Computed values

crystal, space group, method, volume [Å³ per atom], experiment
wurtzite GaN, P63mc, PBE+D3, 11.7, volume 11.52 Å³/atom (diffraction)